Simulation summary

Task: estimate the DFT-PBEsol result for HfGeO$_{4}$ (hafnium germanate) (P-4m2) (remark: doubtful).
Answer: theoretical smallest direct gap 1.200 eV

Task: estimate the PET-MAD-S 1.6 (machine-learned potential) result for Nb$_{4}$Ta$_{4}$As$_{3}$P$_{5}$ (Pm).
Answer: bulk modulus B$_{0}$ 167 GPa

Q: What does DFT-r2SCAN give for a two-dimensional (2D) nanosheet of VSSe?
A: The electron affinity (EA) is 5.46 eV.

Task: estimate the DFT-PBEsol result for MoTiN$_{2}$ (P-6m2) (remark: without LO-TO splitting).
Answer: highest Γ-point phonon frequency 650 cm^-1

In the lab, HgAgAsS3 (Cc) shows a volume of 21.86 Å³/atom (diffraction).
Task: estimate the DFT-r2SCAN result for laffittite (HgAgAsS$_{3}$).
Answer: average volume per atom 22.7 Å3/atom

Measurements on YCuS2 (Pnma) find a volume of 21.06 Å³/atom (diffraction).
Task: estimate the DFT-PBE result for YCuS$_{2}$ (I-42d).
Answer: average volume per atom 23.5 Å3/atom

Q: What does rigid-ion Morse (force field) give for SnSi$_{2}$O$_{6}$ (C2)?
A: The softest optical mode frequency at q = 0 (negative if unstable) is 101.2 cm^-1.

Q: What does DFT (LDA) give for Ga$_{3}$InS$_{4}$ (P3m1)?
A: The enthalpy of formation is -0.78 eV per atom.

Q: What does PET-MAD-S 1.6 (machine-learned potential) give for Na$_{3}$K$_{2}$F$_{5}$ (I4/mmm)?
A: The enthalpy of formation is -2.91 eV per atom.

Q: What does RPBE give for Pb$_{2}$LaBa$_{3}$ (Immm) (remark: doubtful: it includes the strain energy of another functional's geometry)?
A: The enthalpy of formation is -0.38 eV per atom.

Q: What does DFT-r2SCAN give for TaW (Cmmm) (remark: doubtful: it includes the strain energy of another functional's geometry)?
A: The relative total energy (P2/m phase taken as zero) is -10.09 meV per atom.

Task: estimate the DFT-PBE result for SnInNi$_{2}$ (Fm-3m) (-2% isotropic strain within the (001) plane).
Answer: density of electronic states g(E) within roughly 0.2 eV on either side of the Fermi level 0.336 states/eV per atom, mean carrier speed at the Fermi energy 7.664 10⁵ m/s and elastic strain energy 5.162 meV per atom

Q: What does PBE+D3(BJ) give for Ti2Cl3I3 (Amm2) (+1% uniaxial strain along [100])?
A: The maximum spin magnetic moment on a single atom is 0.136 Bohr magnetons, the elastic strain energy is 0.258 meV per atom and the σ (uniaxial, tension positive) is 0.558 GPa.

Task: estimate the DFT-PBE result for Hf$_{2}$Pb$_{2}$N$_{3}$F$_{3}$ (Pmmm) (at 16 GPa).
Answer: average volume per atom 13.7 Å3/atom

Q: What does DFT-PBEsol give for Sn$_{4}$Ge$_{9}$Si$_{3}$ (P3m1) ([0001] axis strained uniaxially by -1.5%)?
A: The length of lattice vector a is 4.143 Å, the cell parameter along the c axis is 26.72 Å, the D$_{calc}$ is 5.071 g/cm3, the mean NN distance is 2.476 Å, the minimum distance from Si to its nearest neighbors is 2.387 Å and the maximum distance from Si to its first-shell neighbors is 2.553 Å.

Q: What does DFT-PBE give for LiPF$_{6}$ (lithium hexafluorophosphate) (R-3) (+3% isotropic strain within the (0001) plane) (remark: without LO-TO splitting)?
A: The highest Γ-point phonon frequency is 769 cm^-1.